K2CO3 in P21/c, neutral K vacancy (12-fold site), 24-atom cell; HLE17; theoretical largest eigenvalue gap in the neighborhood of the Fermi level 5.854 eV; theoretical energy separation between the highest filled and lowest empty states 0.000 eV
In2 Mg1 O6 V1 in R3, No. 146, neutral antisite Mg on the In sublattice (Mg_{In}) (site 2 of 2), vs. pure elements, 40 atoms/cell; DFT (PBEsol); energy of formation -2.7 eV
Sc2Ag in C2/m; DFT (PBEsol); volume 21 Å3/atom
I1 Li1 Ni2 O6 in R3, No. 146, neutral I vacancy defect (Vac_{I}), calculated in a cell of 40 atoms; DFT (PBEsol) (remark: doubtful: the run may have ended in a false, metastable or unconverged electronic or spin state); net μ_spin per cell 3 μ_B
chalcopyrite ZnSnP2, Zr on the Zn site (Zr_{Zn}), substituted fraction x = 1/10; BEEF-vdW; net μ_spin per cell 1.926 μ_B; maximum local spin moment 0.745 μ_B
Mg3Ga in R-3m, (10-11) surface, 10.4 Å film; r2SCAN+D3(BJ)-ATM+SOC (remark: doubtful: the cells may differ in a second way, such as a distortion that only some of them made, so their differences needn't come from the stated change); work function 3.7 eV
Ca3 Ge1 N1 in Pm-3m, No. 221, Pb on the Ge site (Pb_{Ge}), substituted fraction x = 1/8; OFR2; near-Fermi-level density of states (DOS, window half-width ≈ 0.4 eV) 0.660 states/eV per atom
Te2As2Se, sheet; r2SCAN+D3(BJ); conduction band minimum below the vacuum level 4.1 eV
As2 In2 O1 Rb2 in C2/m, No. 12; HSE06 hybrid DFT; enthalpy of formation -0.8 eV atom⁻¹
Fe3 Sc1 Ti2 in P4/mmm, No. 123, (101) facet, t_film = 11.2 Å; optPBE-vdW (remark: doubtful: it includes the strain energy of another functional's geometry); surface energy σ 2.4 J/m²
Ta3W3Mo in Cm, neutral Ta vacancy (site 3 of 3), 28-atom cell, from the pure elements; r2SCAN meta-GGA; energy of formation 4.0 eV
Al1 Hf3 Ru4 in R-3m, No. 166, neutral Ru vacancy defect (Vac_{Ru}) (14-fold site), calculated in a cell of 32 atoms; r2SCAN meta-GGA; near-Fermi-level density of states (DOS, window half-width ≈ 0.4 eV) 0.414 states/eV per atom
L12 Ni3Fe in Pm-3m, No. 221, Rh on the Ni site (Rh_{Ni}), substituted fraction x = 1/24; HSE03 (remark: doubtful); net μ_spin per cell 47.3 μ_B
WPtNi in I4mm, (110) surface, 9.6 Å film; DFT (PBEsol); surface energy σ 3.0 J/m²
Ca1 Ni1 Sr1 Zn1 in R3m, No. 160, (11-20) facet, t_film = 6.3 Å; AM05; surface energy σ 1.0 J/m²
Cd5 Mg4 Se8 Te2 Zn1 in Cm, No. 8; HSE06 hybrid DFT (remark: doubtful: it includes the strain energy of another functional's geometry); mixing energy relative to Mg2Zn3Se4Te and Mg2Cd3Se4Te in the R3m structure 2.182 meV per atom
Si2GeSn in Pmm2; r2SCAN meta-GGA; unit-cell parameter a 4.051 Å; unit-cell edge length b 4.077 Å; c-axis length 11.64 Å
Sr2CoCuP2 in P-6m2; HSE06 hybrid DFT (remark: doubtful: the run may have ended in a false, metastable or unconverged electronic or spin state); theoretical band gap 0.0 eV
O4 Sc1 V1 in P2/c, No. 13, (010) facet, t_film = 10.4 Å; r2SCAN meta-GGA; theoretical band gap 2.6 eV; vs experimental value: bulk O4 Sc1 V1 (I41/amd): optical gap 3.49 eV (77 K, lowest band of the luminescence excitation spectrum)
Al3 Sc2 Zn1 in Pmm2, No. 25, neutral Sc vacancy defect (Vac_{Sc}) (next to 10 Al, 2 Sc and 2 Zn), vs. pure elements, 36 atoms/cell; TM (remark: doubtful: it includes the strain energy of another functional's geometry); energy of formation 3.3 eV
RuIr3O8 in Immm, neutral O interstitial, 24-atom cell; r2SCAN meta-GGA; near-Fermi-level density of states (DOS, window half-width ≈ 0.4 eV) 0.473 states/eV per atom
Cs1 Sb1 Sn1 in P63mc, No. 186; r2SCAN meta-GGA; unit-cell parameter a 4.514 Å; c-axis length 14.27 Å
V3Cr4 in R-3, Mn substituting for Cr (next to 8 Cr), 1 in 16; DFT-LDA; near-Fermi-level density of states (DOS, window half-width ≈ 0.4 eV) 0.803 states/eV per atom
Ge4 Hf1 Ti1 in C2/m, No. 12, (110) facet, t_film = 5.9 Å; r2SCAN meta-GGA; near-Fermi-level density of states (DOS, window half-width ≈ 0.2 eV) 0.458 states/eV per atom
Pt4 S3 Se3 Te2 in P1, No. 1, As on the Te site (As_{Te}) (site 1 of 2), substituted fraction x = 1/4; HSE06+D3(BJ); near-Fermi-level density of states (DOS, window half-width ≈ 0.4 eV) 0.173 states/eV per atom
In1 La1 Zn1 in P63mc, No. 186, Hg on the In site (Hg_{In}), substituted fraction x = 1/8; DFT (PBEsol); near-Fermi-level density of states (DOS, window half-width ≈ 0.4 eV) 0.590 states/eV per atom
Pt5Cu4 in P1, Zn substituting for Cu (site 1 of 4), 1 in 16; r2SCAN meta-GGA; ΔE_sub -0.8 eV
CsKCdPb in Ama2; r2SCAN+rVV10; enthalpy of formation -0.3 eV atom⁻¹
Al3 Ga2 In1 P6 in C2, No. 5; MS-PBEl; theoretical band gap 1.9 eV
Mo4 Ni3 in Cmmm, No. 65, Pb on the Mo site (Pb_{Mo}) (15-fold site), substituted fraction x = 1/16; r2SCAN meta-GGA; near-Fermi-level density of states (DOS, window half-width ≈ 0.4 eV) 1.078 states/eV per atom
In2 La2 O1 Sc2 in I4/mmm, No. 139, neutral O vacancy defect (Vac_{O}), vs. pure elements, 35 atoms/cell; DFT (PBEsol); energy of formation 6.5 eV
Pd2 Pt9 V1 in P4/mmm, No. 123, Fe on the vanadium site (Fe_{V}), substituted fraction x = 1/4; r2SCAN meta-GGA (remark: doubtful: the cells may be in different spin or electronic states, so their differences needn't come from the stated change); ΔE_sub 0.7 eV